DFT (r2SCAN) predicts that AsO6SrTa in P-6c2 has a density ρ of 5.98 g/cm³, a decomposition energy ΔEd (compound minus competing phases) of 72 meV atom⁻¹ and a cohesion energy of 5.84 eV per atom. vdW-DF3-opt2 gives Bi3IrS3 in R3 a density ρ of 8.87 g/cm³ and a decomposition energy ΔEd (compound minus competing phases) of 110 meV atom⁻¹. DFT (r2SCAN) gives Au2H7K in C2 a calculated energy gap of 2.82 eV. DFT (PBE) gives trititanium pentaoxide in C2/m a volume of 11.0 Å^3/atom. When Ti3O5 (C2/m) is measured, the volume is 10.93 Å³/atom (diffraction). DFT (PBE) gives B2EuIr2 in Fddd a density ρ of 12.21 g/cm³, a decomposition energy ΔEd (compound minus competing phases) of -61 meV atom⁻¹, a cohesion energy of 6.51 eV per atom and an electronic density of states at the Fermi level N(EF) of 0.47 per eV per atom. DFT (r2SCAN) gives InKPd2Te4 in I-42m an enthalpy of formation of -0.44 eV per atom. hybrid DFT (HSE06) gives barium cadmium tantalate in P-3m1 an enthalpy of formation of -2.87 eV per atom. DFT (r2SCAN) gives Al3La2Ti in R-3m a maximum local moment m_max of 1.06 Bohr magnetons, a saturation magnetization of 0.00 T, a modulus of the electron spin polarization P(EF) of 0.0 % and a lowest energy among non-FM spin configurations, referenced to FM of -88 meV per magnetic atom. DFT (r2SCAN) gives alpha-gadolinium(III) sulfide a maximum local moment m_max of 6.98 Bohr magnetons, a saturation magnetization of 0.00 T and a lowest energy among non-FM spin configurations, referenced to FM of -4 meV per magnetic atom. DFT (r2SCAN) gives LaIr3B2 in P6/mmm a volume of 13.9 Å^3/atom. Measurements on LaIr3B2 (P6/mmm) find a volume of 13.82 Å³/atom (diffraction). r²SCAN+rVV10 predicts that cubic perovskite caesium copper trichloride has a total magnetic moment per atom of 0.00 μB/atom. DFT (r2SCAN) gives CLaSi2Ta2 in P4/mmm a bulk modulus K of 163 GPa. DFT (r2SCAN) predicts that GdLa3O6 in P-3m1 has an enthalpy of formation of -3.67 eV per atom. DFT (r2SCAN) predicts that K2ReOF4 in P4/mmm has an enthalpy of formation of -2.56 eV per atom. r²SCAN+U predicts that FeB2O4 in I-4 has a density ρ of 3.94 g/cm³ and a decomposition energy ΔEd (compound minus competing phases) of 53 meV atom⁻¹. r²SCAN+rVV10 gives hydridosilsesquioxane in R-3 a density ρ of 2.09 g/cm³, a decomposition energy ΔEd (compound minus competing phases) of 35 meV atom⁻¹ and a cohesion energy of 5.20 eV per atom. Experiment gives H2Si2O3 (R-3) a density of 1.88 g/cm³ (293 K).